Calculated properties

| Compound | Symmetry | Case | Method | Result | experimental value |
|---|---|---|---|---|---|
| NbIrCo2 | Amm2 | - | SevenNet-0 (machine-learned potential) | shear modulus (VRH average) 49.63 GPa; modulus of elasticity (Hill average) 138.3 GPa; isotropic Poisson ratio (VRH) 0.394; longitudinal sound speed in the polycrystalline material 4.734 km/s; shear sound speed (polycrystalline) 1.982 km/s; θD from the mean sound velocity 282.1 K | - |
| VSn2PtSe8 | P3m1 | -0.8% uniaxial strain along [0001] | HSE06 | net spin moment 0.09 μB per atom | - |
| Hf3PtS2Se6 | P2/m, #10 | uniaxially strained by +1% along [010] | PET-OMat-S+D3(BJ) (machine-learned potential) | strain energy 0.852 meV atom⁻¹; uniaxial tensile stress (negative in compression) 1.198 GPa | - |
| F6Ga4Ni3O6 | I-43m, #217 | - | PBE+U | largest atomic spin magnetic moment 1.830 μB | - |
| FeMn3Ti4 | P4/mmm, #123 | - | r2SCAN | N(E) within ~0.2 eV of EF 0.938 states/eV per atom | - |
| HgS (mercury(II) sulfide) | R3m, #160 | - | BEEF-vdW | V/N 27.9 Å3/atom | HgS (F-43m): volume 25.05 Å³/atom (diffraction) |
| VOBr2 | Immm | spins alternating (110) planes | r²SCAN+D3(BJ) | theoretical density 4.528 g/cm^3; mean NN distance 2.167 angstrom | - |
| MnHfSb2 | P-3m1 | - | HSE06 | lowest Γ-point phonon frequency excluding acoustic modes (imaginary reported as negative) 114.4 cm-1 | - |